lithium perrhenate (LiReO4) (Fd-3m) by PBE -> density 4.979 g/cm³, mean distance to the nearest neighbour 1.798 Å, lattice constant a 8.820 Å, mean distance from the Li site to its 8 nearest neighbours 2.883 Å [observed: LiReO4 (P-1): density = 4.81 g/cm³]
Fe2LiNaF6 (Amm2), +2% [001] uniaxial strain by PET-OMat-S (machine-learned potential) (remark: doubtful: it relaxed to a cell whose proportions differ from the given one's by over 8%) -> energy relative to the unstrained cell 0.983 meV/atom, uniaxial stress, positive in tension 1.349 GPa
cesium platinum iodide (Cs2PtI6) (Fm-3m), under biaxial strain of +0.8% in the (111) plane by r2SCAN+rVV10 (remark: doubtful) -> hole mass (harmonic mean over directions) 0.820 m_e
Au5MnY3 (R-3) by PBE -> lattice constant a 8.552 Å, lattice constant c 18.21 Å [observed: a = 8.49, c = 18.144 Å (293 K, diffraction)]
ZnMgO2 (Pm), under biaxial strain of -2% in the (010) plane by PET-OMat-S (machine-learned potential) -> volume 12.1 Å³ per atom
OsCrO4 (C2/m) by PBE+U -> largest spin moment on one atom 2.810 μB
ZrTi2TaSi8 (C222) by WC -> density of states within about 0.4 eV of the Fermi level 0.287 states/eV per atom
ZrHf2S6 (P-3m1), uniaxially strained by +1.5% along [1-100], zero transverse strain by PBE+D3(BJ) -> calculated smallest direct gap 1.345 eV
TiSiC2 (P-4m2) by r2SCAN+rVV10 (remark: without LO-TO splitting) -> top optical phonon 778 cm⁻¹
Si3C2Ge (Imm2), -2% biaxial strain in the (001) plane by LDA -> density of states within about 0.2 eV of the Fermi level 0.125 states/eV per atom
ScPO4 (I-4), +2.4% biaxial strain in the (001) plane by PBE -> lowest optical phonon at the zone centre (negative if imaginary) 47.91 cm⁻¹
O3-NaVS2 (R-3m) by MACE-MPA-0 (machine-learned potential) -> energy of formation -1.02 eV per atom
MoTiTe4 (P-6m2), under biaxial strain of -3% in the (0001) plane by rev-vdW-DF2 (remark: doubtful) -> energy relative to the unstrained cell 15.49 meV/atom
magnesium germanium nitride (MgGeN2) (P3m1) by HSE06@PBE -> calculated smallest direct gap 1.496 eV [observed: MgGeN2 (Pna21): band gap = 4.28 eV (film, optical transmittance)]
ZnBe5 (P6/mmm) by vdW-DF-cx -> density of states within about 0.2 eV of the Fermi level 0.153 states/eV per atom
B2SbP (P-4m2) by PBE -> elastic constant C33 250.4 GPa, elastic constant C44 127.8 GPa, Poisson's ratio (Hill average) 0.148, Vickers hardness (empirical estimate) 16.99 GPa, longitudinal speed of sound in a polycrystal 7.471 km/s, transverse speed of sound in a polycrystal 4.803 km/s